{"compound": "tetragonal Rb2CoF4", "space_group": "No. 139", "system": "+2% [110] uniaxial strain, lateral dimensions fixed", "method": "DFT-r2SCAN", "average DOS within approximately ±0.2 eV of the Fermi level [states/eV per atom]": 0.641, "spin polarization near the Fermi level [%]": -100, "largest single-site spin moment (m_max) [μ_B]": 2.749, "σ_uniaxial (tensile > 0) [GPa]": 1.603}
{"compound": "tetragonal Ru5Mo3", "space_group": "No. 123", "method": "DFT-r2SCAN", "remark": "doubtful: the cell is unstable against strain in DFT", "stiffness matrix element C11 [GPa]": 287.6, "stiffness matrix element C12 [GPa]": 359.1, "stiffness matrix element C13 [GPa]": 207.8, "stiffness matrix element C33 [GPa]": 339.5, "stiffness matrix element C44 [GPa]": 107.5}
{"compound": "lacunar spinel Ti4GaS8", "method": "MS0", "computed E_gap [eV]": 0.00}
{"compound": "SrBiFeSnO6", "space_group": "R3", "method": "LDA+U", "remark": "not the ground state", "net magnetization [μB per atom]": 0.50}
{"compound": "monoclinic LaY5Bi6", "space_group": "No. 12", "method": "BEEF-vdW", "remark": "doubtful: it includes the strain energy of another functional's geometry", "formation energy per atom [eV per atom]": -0.87}
{"compound": "orthorhombic lanthanum manganese oxide", "space_group": "No. 74", "method": "DFT-HSE06", "computed E_gap [eV]": 0.00, "experiment": "LaMnO3 (orthorhombic perovskite, Pnma): band gap 1.3 eV"}
{"compound": "CePt", "space_group": "R-3m", "method": "rSCAN", "remark": "doubtful: it includes the strain energy of another functional's geometry", "energy relative to the Cmcm phase [meV/atom]": 701.0}
{"compound": "α-dimagnesium tricarbide", "system": "external pressure of 12 GPa", "method": "PBEsol+D3(BJ)", "directional harmonic mean hole mass ⟨1/m_h*⟩⁻¹ [m_e]": 1.152}
{"compound": "Co3CuAl3", "space_group": "R3m", "method": "DFT-PBEsol", "remark": "doubtful", "average DOS within approximately ±0.2 eV of the Fermi level [states/eV per atom]": 0.715, "spin polarization near the Fermi level [%]": -34.87, "largest single-site spin moment (m_max) [μ_B]": 1.701}
{"compound": "rhombohedral CaBi2SnO6", "space_group": "No. 146", "method": "DFT (LDA)", "formation energy per atom [eV per atom]": -2.02}
{"compound": "rhombohedral Ga5B2N5P2", "space_group": "No. 160", "method": "r2SCAN+rVV10", "average DOS within approximately ±0.4 eV of the Fermi level [states/eV per atom]": 0.271}
{"compound": "monoclinic VHf2SeS5", "space_group": "No. 8", "system": "external pressure of 3 GPa", "method": "DFT-PBEsol", "average DOS within approximately ±0.2 eV of the Fermi level [states/eV per atom]": 0.467, "spin polarization near the Fermi level [%]": 91.49, "largest single-site spin moment (m_max) [μ_B]": 1.399}
{"compound": "Pb8S5SeTe2", "space_group": "P2/m", "system": "+4.5% uniaxial strain along [001]", "method": "DFT-HSE06", "maximum distance from S to its first-shell neighbors [angstrom]": 3.124, "average transverse strain [%]": -1.378}
{"compound": "rhombohedral LiTiPb2O6", "space_group": "No. 146", "system": "under uniaxial strain of -3% in the [1-100] direction", "method": "DFT-PBEsol", "mean atomic volume [A^3/atom]": 12.4}
{"compound": "orthorhombic TaW2Sn", "space_group": "No. 40", "method": "N12", "average DOS within approximately ±0.2 eV of the Fermi level [states/eV per atom]": 0.456}
{"compound": "cubic PuCo2", "space_group": "No. 227", "method": "DFT-PBEsol", "remark": "doubtful", "mean atomic volume [A^3/atom]": 13.8, "experiment": "volume 14.55 Å³/atom (diffraction)"}
{"compound": "Ca6Mg2CN", "space_group": "P4/mmm", "system": "at 0.5 GPa", "method": "BLYP", "mean atomic volume [A^3/atom]": 26.6}
{"compound": "Ni3AgSn2Sb", "space_group": "Cm", "system": "at 16 GPa", "method": "WC", "mean atomic volume [A^3/atom]": 15.4}
{"compound": "cubic YCuO3", "space_group": "No. 221", "method": "RPA@r2SCAN", "formation energy per atom [eV per atom]": -1.99}
{"compound": "cubic Cr3Ru", "space_group": "No. 223", "system": "with the lattice vectors of Cr3Co", "method": "DFT-r2SCAN", "average DOS within approximately ±0.2 eV of the Fermi level [states/eV per atom]": 1.198, "Hill-averaged shear modulus G_H [GPa]": 139.0, "isotropic Young's modulus in the Voigt–Reuss–Hill (VRH) scheme [GPa]": 373.4, "stiffness matrix element C11 [GPa]": 644.2, "stiffness matrix element C12 [GPa]": 274.1, "stiffness matrix element C44 [GPa]": 114.6}
{"compound": "triclinic SrSbS4", "space_group": "No. 2", "method": "DD-PBE0", "computed minimum direct energy gap [eV]": 1.454}
{"compound": "trigonal NiTi", "space_group": "No. 147", "system": "-1% (0001) biaxial strain", "method": "DFT-r2SCAN", "mean atomic volume [A^3/atom]": 13.3, "experiment": "unstrained NiTi (P-3): volume 13.66 Å³/atom (diffraction)"}
{"compound": "monoclinic Y4Co4InGa", "space_group": "No. 5", "system": "in the ferromagnetic phase", "method": "DFT (LDA)", "remark": "doubtful", "formation energy per atom [eV per atom]": -0.42}
{"compound": "trigonal CsSnBiBr6", "space_group": "No. 162", "method": "PET-OMAD-S+D3(BJ) (machine-learned potential)", "B_0 [GPa]": 12}
{"compound": "tetragonal Hg2Zn2SeTe3", "space_group": "No. 115", "method": "AM05", "remark": "doubtful: it includes the strain energy of another functional's geometry", "formation energy per atom [eV per atom]": -0.29}
{"compound": "BiFe2F9", "space_group": "P321", "system": "on the lattice of BiCo2F9", "method": "optB88-vdW", "largest single-site spin moment (m_max) [μ_B]": 4.181}
{"compound": "tetragonal CHN", "system": "external pressure of 2 GPa", "method": "r2SCAN+rVV10", "computed minimum direct energy gap [eV]": 6.434}
{"compound": "trigonal CoPtPd2Si5", "space_group": "No. 156", "method": "DFT (LDA)", "average DOS within approximately ±0.2 eV of the Fermi level [states/eV per atom]": 0.379}
{"compound": "ScZr3Co8", "space_group": "R3m", "method": "DFT-r2SCAN", "lattice parameter along the a axis [angstrom]": 4.825, "lattice constant c [angstrom]": 23.64, "density ρ [g/cm^3]": 8.258, "nearest-neighbor distance averaged over all atoms [angstrom]": 2.538}
{"compound": "triclinic C12H14Cl4N4O2Pt", "space_group": "No. 2", "system": "external pressure of 4.5 GPa", "method": "MN15", "computed minimum direct energy gap [eV]": 4.614}
{"compound": "monoclinic C3H9ClSn", "space_group": "No. 11", "system": "external pressure of 1 GPa", "method": "HSE06+D3", "remark": "doubtful", "directional harmonic mean hole mass ⟨1/m_h*⟩⁻¹ [m_e]": 2.761}
{"compound": "monoclinic La3Ru2Zn4", "space_group": "No. 12", "method": "PET-OMat-S (machine-learned potential)", "formation energy per atom [eV per atom]": -0.30}